Simulation summary

vanadium tetrafluoride (VF4) [#14], spins alternating (001) planes | TASK | magnetic moment: 0.00 μ_B/atom
C8H6Te2 [#14], at 1 GPa | rVV10 | mean atomic volume: 12.5 Å^3/atom
15R-zinc sulfide, +1.5% biaxial strain in the (0001) plane | GGA-PBEsol | mean atomic volume: 19.6 Å^3/atom; vs experiment: unstrained ZnS (15-layer polytype, R3m): volume 19.85 Å³/atom (diffraction)
Co5Al6 [Immm], +1.6% uniaxial strain along [100], other dimensions held | HSE12s | computed band-gap energy: 0.00 eV
CaCd [Pnma] | optPBE-vdW | mean atomic volume: 30.0 Å^3/atom
BaMg2Si2O7 [C2/c], -1% uniaxial strain along [100] | DD-r2SCANH | computed minimum direct band gap: 8.737 eV
BaPbCo2O6 [P-6m2], spins ferromagnetic | GGA-PBEsol | mean atomic volume: 12.3 Å^3/atom
tetragonal pentaerythritol (C5H12O4) | r2SCAN+rVV10 (remark: doubtful) | unit-cell edge length c: 8.302 angstrom; vs experiment: a = 6.087, c = 8.496 Å (15 K, diffraction)